With HSE, we obtain for hexagonal BiIn2Ni3 (space group P-6m2, #187) a density of states within about 0.4 eV of the Fermi energy of 0.285 states/eV per atom.
With GGA-PBEsol, we obtain for triclinic Se3Sr2 (space group P-1, #2) a mass per unit volume of 4.699 g cm⁻³, an average nearest-neighbor distance of 2.842 angstrom, a cell parameter a of 4.630 angstrom, a length of lattice vector b of 5.267 angstrom, a cell parameter along the c axis of 6.322 angstrom and a mean distance between the strontium site and the 9 closest atoms of 3.321 angstrom.
Calculations on tetragonal CuPd2Ta (space group P4/mmm, #123) with LDA yield a density of states within about 0.2 eV of the Fermi energy of 0.582 states/eV per atom and a ⟨vF⟩ of 4.627 10⁵ m/s.
With HSE, we obtain for monoclinic AuNi5 (space group C2/m, #12) (at 16 GPa) a calculated electronic band gap of 0.00 eV.
Calculations on orthorhombic AuBa (space group Pnma, #62) with GGA-PBEsol yield a V/N of 31.9 Å^3/atom. Measurements on it find a volume of 32.83 Å³/atom (diffraction).
With r²SCAN, we obtain for tetragonal Al3Pt2Ta (space group P4/mmm, #123) a V/N of 15.1 Å^3/atom.
With HSE, we obtain for cubic CsFeO2 (remark: not the ground state) a calculated electronic band gap of 2.75 eV.
Calculations on trigonal Br2ClK3 (space group P-3m1, #164) with evGW0@r²SCAN yield a calculated electronic band gap of 7.77 eV.
With BEEF-vdW, we obtain for NiAs-type BaO (space group P6_3/mmc, #194) a Voigt–Reuss–Hill shear modulus of 27.49 GPa, a VRH Young's modulus of 72.33 GPa, a C11 of 104.6 GPa, a C12 of 57.17 GPa and a C13 of 26.68 GPa. When BaO (rock salt, Fm-3m) is measured, the shear modulus is 36.7 GPa (280 K, adiabatic, Hill average of single-crystal constants, ultrasonic pulse).
With GGA-PBEsol, we obtain for tetragonal Fe6Ni2PdPt (space group P4mm, #99) (-4.5% biaxial strain in the (001) plane) a perpendicular strain ε⊥ along the (001) normal of 7.939 %.
With rev-vdW-DF2, we obtain for trigonal As4Se7Sn (space group P-3m1, #164) a formation energy of -0.17 eV atom⁻¹.
Calculations on tetragonal Bi2Ca2CsRb (space group P4mm, #99) with PET-OMat-S (machine-learned potential) yield a formation energy of -0.70 eV atom⁻¹.